As measured, Ni (Fm-3m) has an ordered moment of 0.62 μB (for Ni, neutron scattering). We ran PW91 on fcc Ni (spins ferromagnetic) and found that its density of states within about 0.4 eV of the Fermi level is 1.496 states/eV per atom, its spin polarisation near the Fermi level is -64.31 % and its largest spin moment on one atom is 0.644 μB. When a 2D form of InSb3Se2Te4 (+0.75% uniaxial strain in its plane, at right angles to a shortest lattice vector) is calculated with PET-OMat-S (machine-learned potential), the energy relative to the unstrained cell is 0.310 meV/atom and the uniaxial stress, positive in tension is 0.399 N/m. When CdCu3SnSiO8 [R3m] (-1% biaxial strain in the (0001) plane) is calculated with PBEsol, the magnetic moment is 0.21 μB per atom. We ran PET-OMat-S (machine-learned potential) on NiSiTi [F-43m] and found that its bulk modulus is 139 GPa.